Calculated properties

crystal & symmetry & case & theory & remark & result & experiment \\
\hline
2H-AlP & - & (10-10)-oriented surface, 16.7 Å slab & HSE06@PBE & - & calculated direct band gap 2.695 eV & bulk AlP (zincblende, F-43m): smallest direct gap 3.63 eV (at zone centre, extrapolated to 0 K) \\
Al3In3Ga2P6As2 & P1 & - & DFT (PBEsol) & - & m_e* 0.15 mₑ & - \\
beta-SbO2 & - & (100)-oriented surface, 8.7 Å slab & hybrid DFT (HSE06) & doubtful: the k-mesh, or the interpolation on it, may be too coarse & workfunction 7.8 eV & - \\
K2Na2H4Se3S & Cm & - & DFT (PBEsol) & doubtful: it includes the strain energy of another functional's geometry & KNaH2S2–KNaH2Se2 mixing energy (Pm endmembers as reference) 1.223 meV atom⁻¹ & - \\
SnGe3 & I-42d & - & DFT (PBEsol) & - & D_calc 6.817 g/cm3; average nearest-neighbor distance ⟨d_NN⟩ 2.693 Å; lattice constant a 7.492 Å; cell length c 5.843 Å; average bond length from Sn to its 6 closest atoms 2.884 Å; average bond length from Ge to its 6 closest atoms 2.786 Å & - \\
CuCrSe2 & R3m & (11-20)-oriented surface, 7.3 Å slab & DFT (r2SCAN) & - & workfunction 4.9 eV & - \\
CuAl2-type Ta2Ni & - & (101)-oriented surface, 5.8 Å slab & DFT (r2SCAN) & doubtful: it includes the strain energy of another functional's geometry & surface energy per unit area 3.0 J/m² & - \\
Ti2C & Fd-3m & - & SevenNet-0 (machine-learned potential) & - & ΔH_f -0.7 eV per atom & - \\
α-cristobalite GeO2 & P41212 & (001)-oriented surface, 9.1 Å slab & revPBE & - & calculated direct band gap 2.247 eV & bulk GeO2 (rutile, P42/mnm): band gap 4.6 eV \\
SnHf2O6 & C222 & - & MACE-MPA-0+D3(BJ) (machine-learned potential) & - & ΔH_f -2.7 eV per atom & - \\
LiCa3MgB3N6 & R-3m & C substituting for N (C_N), on 1 of 12 sublattice sites & DFT (r2SCAN) & - & ΔE_sub 4.1 eV & - \\
PbBr2 & R-3m & 2D sheet, 3 layers thick & DFT (LDA) & - & IP 7.1 eV & - \\
wurtzite MgO & P63mc & - & DFT (r2SCAN) & doubtful: it includes the strain energy of another functional's geometry & ΔH_f -2.9 eV per atom & MgO (Fm-3m): formation enthalpy -601.6 kJ/mol (298 K, microcrystal) \\
MgZn3O4 & R3m & - & PBE+D3(BJ) & doubtful: it includes the strain energy of another functional's geometry & ΔH_f -1.7 eV per atom & - \\
C15 ZrZn2 & Fd-3m & Ag substituting for Zn, 1 in 16 & r²SCAN+rVV10 & doubtful & density of states within about 0.4 eV of the Fermi energy 0.931 states/eV per atom & - \\
AsSbSTe2 & - & neutral Sb-on-Te antisite defect (Sb_Te) (3-fold site) in a sheet, biaxial strain ε_∥ = +1.6%, cell size 35 atoms, pure-element references & PBE+D3 & doubtful: it includes the strain energy of another functional's geometry & formation energy E_f 0.5 eV & - \\
CoPd2Ni & Pmm2 & (110) surface, 10.6 Å film & SevenNet-l3i5 (machine-learned potential) & - & surface energy per unit area 1.3 J/m² & - \\
α-AgAlO2 & - & (11-20)-oriented surface, 8.7 Å slab & DFT (PBE) & - & IP 5.2 eV & - \\
hexagonal ZnTe & P63mc & Br substituting for Te (Br_Te), on 1 of 18 sublattice sites & DFT (LDA) & doubtful: it includes the strain energy of another functional's geometry & ΔE_sub 0.5 eV & - \\
NbGe2 & I4/mmm & (001)-oriented surface, 17.0 Å slab & DFT (PBE) & doubtful: it includes the strain energy of another functional's geometry & surface energy per unit area 1.1 J/m² & - \\
Mg2Bi3SbO12 & Cmm2 & - & SevenNet-l3i5 (machine-learned potential) & - & VRH shear modulus G 58.50 GPa; modulus of elasticity (Hill average) 151.1 GPa; maximum phonon frequency at Γ (simulation cell) 654.8 cm-1; MgBi2O6–MgSb2O6 mixing energy (P42/mnm endmembers as reference) 2.801 meV atom⁻¹; polycrystalline Poisson's ratio ν (Hill average) 0.292; longitudinal wave velocity of the polycrystalline aggregate 5.317 km/s & - \\
Mg3Ni20B6 & Fm-3m & Co substituting for Ni (14-fold site), 1 in 20 & DFT (r2SCAN) & doubtful: it includes the strain energy of another functional's geometry & ΔE_sub 0.3 eV & - \\
Ta3Ge4Si2 & C2 & (001)-oriented surface, 6.7 Å slab & optB86b-vdW & - & density of states within about 0.2 eV of the Fermi energy 0.897 states/eV per atom & - \\
3R-MoS2 & - & - & PET-OMat-S+D3(BJ) (machine-learned potential) & - & average volume per atom 17 Å^3/atom & volume 17.61 Å³/atom (diffraction) \\
In3Ga2AlN6 & Cm & - & DFT (PBEsol) & - & ΔH_f -0.5 eV per atom & - \\
CdPd5Au3In3Sn3 & Cm & dopants on nearby sites & MACE-MPA-0 (machine-learned potential) & - & pairwise interaction energy ΔE_int (positive = repulsive) -0.274 eV & - \\
ZrSnS2Se2 & - & 2D sheet & DFT (PBE) & - & lattice constant a 3.749 Å; b 6.654 Å; separation of the outermost nuclei along the surface normal 3.235 Å & - \\
HfTiO4 & I-4m2 & Nb substituting for Ti (Nb_Ti), on 1 of 5 sublattice sites & DFT (PBE) & doubtful: it includes the strain energy of another functional's geometry & ΔE_sub 1.5 eV & - \\
bcc Fe & Im-3m & (111) surface, 5.7 Å film & PET-OMat-S (machine-learned potential) & - & surface energy per unit area 2.8 J/m² & Fe (Im-3m): mean surface energy 2.1 J/m² (generally measured just below the melting point) \\
TiIrSi2 & P21/m & - & PET-OMAD-S (machine-learned potential) & - & ΔH_f -0.7 eV per atom & - \\
rhombohedral GeSe & R3m & - & PET-OMAD-S (machine-learned potential) & - & average volume per atom 22 Å^3/atom & GeSe (Pnma): volume 22.91 Å³/atom (diffraction) \\
CeZrO2S2 & R3m & 2D sheet, 1L & PBE+D3(BJ) & - & cleavage energy E_cl 0.4 J/m² & - \\